Calculated properties

Compound  Space group  System  Functional  Remark  Result  measured
2H-aluminium phosphide  -  point defect Se$_{\mathrm{P}}$, 1 of 18 replaced  DFT-PBEsol  -  a-axis length 3.885 angstrom; c 6.300 angstrom; average distance from the dopant site to its 4 nearest neighbors 2.516 angstrom; atomic volume change ΔΩ/Ω$_0$ 0.536 %  -
PtSn$_4$(110)  Ccce  slab thickness = 8.3 Å  DFT-PBE  -  near-Fermi-level density of states (DOS, window half-width ≈ 0.2 eV) 0.471 states/eV per atom  -
Na3SbSeS3  R3m  Mo substituting for Sb, 1 in 4  PW91  -  total magnetization of the cell 1 Bohr magnetons; maximum local spin moment 0.729 Bohr magnetons  -
TiIrO$_4$  Cmmm  -  DFT-PBEsol  -  near-Fermi-level density of states (DOS, window half-width ≈ 0.4 eV) 0.366 states/eV per atom  -
In$_5$P$_2$AsSb$_2$  P1  -  PBE+D3  -  calculated gap between the highest occupied and lowest unoccupied levels 0.045 eV  -
Sc$_2$InN$_3$  C2/m  -  DFT-PBE  -  average ε$_∞$ 9.370  -
zinc-blende indium(III) phosphide(110)  F$\bar{4}$3m  slab thickness = 8.3 Å  HSE06@PBE  -  calculated bandgap 1.93 eV  bulk InP (F-43m): band gap = 1.35 eV (300 K)
Sn$_2$SeS$_3$  P$\bar{3}$m1  two-dimensional (2D) nanosheet, 2L  PBE+D3(BJ)  -  mean distance to the closest neighbouring atom 2.612 angstrom; geometric thickness (center to center of the outermost atoms) 9.162 angstrom; average spacing between neighboring layers 5.886 angstrom  -
ilmenite-type lithium metatantalate  R$\bar{3}$  -  MACE-MPA-0+D3(BJ) (machine-learned potential)  -  formation enthalpy -2.87 eV per atom  LiTaO3 (rhombohedral, R3c): formation enthalpy = -1416 kJ/mol, or -2.935 eV/atom (powder, 298 K, oxide melt solution calorimetry with thermochemical cycle)
CsRbTiF$_6$(11$\bar{2}$0)  P3m1  slab thickness = 6.0 Å  DFT-HSE06  -  calculated bandgap 7.17 eV  -
AuAlGa(110)  F$\bar{4}$3m  slab thickness = 10.6 Å  DFT-PBEsol  -  mean distance to the closest neighbouring atom 2.592 angstrom; extent of the slab's atomic coordinates along the surface normal 8.822 angstrom; minimum interatomic distance 2.560 angstrom  -
GeBiSbTe4  #160  two-dimensional crystal, 2L  DFT (LDA)  doubtful  E$_{vac}$ − E$_F$ 4.68 eV  -
tetragonal lanthanum carbide(110)  -  slab thickness = 16.5 Å  PET-MAD-S 1.6 (machine-learned potential)  -  surface energy γ 0.62 J/m²  -
WSiC$_2$  R3m  point defect B$_{\mathrm{Si}}$, 1 of 7 replaced  DFT-PBEsol  -  substitution energy E$_{sub}$ 1.25 eV  -
GaB$_3$P$_4$  P$\bar{4}$3m  -  WC  -  compression modulus 139 GPa  -
Si$_3$Ge$_3$N$_8$  Pm  -  HSE06@PBE  -  calculated largest gap near E$_F$ 4.551 eV; calculated gap between the highest occupied and lowest unoccupied levels 4.551 eV  -
Ni$_2$AsSb  P$\bar{6}$m2  -  MACE-MPA-0 (machine-learned potential)  -  V/N 16.2 Å^3/atom  -
germanium  P$\bar{3}$m1  point defect O$_{\mathrm{i}}^{×}$, 36-atom cell, chemical potentials of the pure elements  SevenNet-l3i5 (machine-learned potential)  -  E$_{form}$ -1.09 eV  -
Cu$_3$Ni  Pm$\bar{3}$m  -  DFT-PBE  -  V/N 11.6 Å^3/atom  -
MgZnO$_2$  -  slab model of the (001) surface, ~9 Å slab cut parallel to {100} of the cubic parent structure, with Sn occupying the outermost Zn sites  HSE06@PBE  -  electron affinity 2.53 eV  -
NbS2  P63/mmc  Ta substituting for Nb, 1 in 8  DFT-PBE  doubtful: the cells may differ in a second way, such as a distortion that only some of them made, so their differences needn't come from the stated change  near-Fermi-level density of states (DOS, window half-width ≈ 0.4 eV) 0.651 states/eV per atom  -
ordered Al<sub>0.5</sub>In<sub>0.5</sub>GaS<sub>3</sub>  R3, rhombohedral  neutral In self-interstitial, relative to the pure elements, supercell of 30 atoms  PET-OMAD-S+D3(BJ) (machine-learned potential)  -  E$_{form}$ 1.50 eV  -
LaAsTe  Pnma  (010) surface, 4.1 Å film  DFT-r2SCAN  -  calculated min. direct gap 0.650 eV  -
BiSeCl  Pnma  (001) surface, 7.8 Å film  DFT (LDA)  -  electron affinity 4.62 eV  -
CuPt-ordered InGaSb2  R3m  neutral Ga vacancy, 28-atom cell, from the pure elements  revPBE+D3(BJ)  doubtful: it includes the strain energy of another functional's geometry  E$_{form}$ 2.48 eV  -
ScNbN$_2$Br$_2$  -  point defect C$_{\mathrm{N}}$ (site 2 of 2) in a sheet, dopant: C, 12.5%  DFT-PBEsol  doubtful  E$_{vac}$ − E$_F$ 6.92 eV  -
wurtzite boron monophosphide  P6$_3$mc  point defect Fe$_{\mathrm{B}}$, 1 of 18 replaced  DFT-PBE  -  a-axis length 3.213 angstrom; c 5.362 angstrom; average distance from the dopant site to its 4 nearest neighbors 2.120 angstrom; atomic volume change ΔΩ/Ω$_0$ 2.021 %  -
FeCoNi(100)  I4mm  slab thickness = 4.9 Å  BLYP  -  near-Fermi-level density of states (DOS, window half-width ≈ 0.2 eV) 1.167 states/eV per atom; spin polarisation near the Fermi level -71.59 %; maximum local spin moment 2.877 Bohr magnetons  -
IrAgSi$_2$  Pmn2$_1$  point defect Si$_{\mathrm{i}}^{×}$, 32-atom cell, chemical potentials of the pure elements  DFT-PBEsol  -  E$_{form}$ 1.26 eV  -
GePb3C3Sn  Cm  -  DFT-PBEsol  -  V/N 20.4 Å^3/atom  -
SbI$_3$Cl$_2$F$_6$  P$\bar{1}$  -  DFT (LDA)  doubtful  hole effective mass m$_h$* harmonically averaged over directions 4.205 m0  -
ZnAl$_3$C$_3$  R3m  point defect Cd$_{\mathrm{Zn}}$, dopant: Cd, 14.3%  DFT-PBEsol  -  a-axis length 3.383 angstrom; c 25.00 angstrom; average distance from the dopant site to its 4 nearest neighbors 2.304 angstrom; atomic volume change ΔΩ/Ω$_0$ 1.249 %  -